First-principles data

r²SCAN run on NiZn₂Ga₂ (Fmmm) finished: volume per atom = 16.5 Å^3/atom
r²SCAN run on cesium tetrafluoroaluminate (I4₁/a) finished: volume per atom = 19.8 Å^3/atom [experiment: CsAlF4 (P-62m): volume 16.12 Å³/atom (diffraction)]
r2SCAN+rVV10 run on LuBiSe₃ (R3m) finished: volume per atom = 27.8 Å^3/atom
HSEsol run on Zn2P2S6 (C2/m) finished: volume per atom = 20.2 Å^3/atom
r²SCAN run on OsBe₅ (F-43m) finished: volume per atom = 8.8 Å^3/atom
r2SCAN+rVV10 run on cesium lithium chromate (F-43m) finished: volume per atom = 19.8 Å^3/atom
r²SCAN run on VFeB₃ (Cmcm) finished: volume per atom = 7.8 Å^3/atom
r²SCAN run on NaSr₂ReO₆ (P2₁/c) finished: volume per atom = 13.5 Å^3/atom
r2SCAN+rVV10 run on SeS₃I (P-1) finished: volume per atom = 31.3 Å^3/atom
GGA-PBE run on LaZnPO (P4/nmm) finished: volume per atom = 18.3 Å^3/atom
GGA-PBE run on diaspore (AlO(OH)) (Pnma) finished: volume per atom = 7.6 Å^3/atom [experiment: volume 7.37 Å³/atom (diffraction)]
rev-vdW-DF2 run on KAuTe (Pmma) finished: volume per atom = 35.7 Å^3/atom [experiment: KAuTe (P63/mmc): volume 30.36 Å³/atom (diffraction)]
r2SCAN+rVV10 run on InBr2 (I41/a) finished: volume per atom = 34.4 Å^3/atom
GGA-PBE run on CoIn3 (P42/mnm) finished: volume per atom = 21.2 Å^3/atom [experiment: volume 20.70 Å³/atom (diffraction)]
r2SCAN+rVV10 run on Bi2Ge7Te10 (R3m) finished: volume per atom = 28.9 Å^3/atom
HSE06 run on NaTl₂LuF₆ (Fm-3m) finished: volume per atom = 17.5 Å^3/atom
HSE06 run on NaAcS₂ (I4₁/amd) finished: volume per atom = 27.9 Å^3/atom
r²SCAN run on NaMnO(PO4) (C2/c) finished: volume per atom = 10.3 Å^3/atom
r²SCAN run on LaNi₂Al₃ (P6/mmm) finished: volume per atom = 16.8 Å^3/atom [experiment: LaNi2Al3 (Cmcm): volume 17.06 Å³/atom (diffraction)]
r2SCAN+U run on SrCoTeO₆ (P312) finished: volume per atom = 13.3 Å^3/atom
r2SCAN+rVV10 run on BaBe(OH)₄ (I4₁/a) finished: volume per atom = 10.1 Å^3/atom
r2SCAN+U run on NaCdMoF₆ (P-31c) finished: volume per atom = 14.3 Å^3/atom
r²SCAN run on Li₂IrSn₂ (I4₁/amd) finished: volume per atom = 19.5 Å^3/atom
r²SCAN run on SiO(SO4) (I422) finished: volume per atom = 18.7 Å^3/atom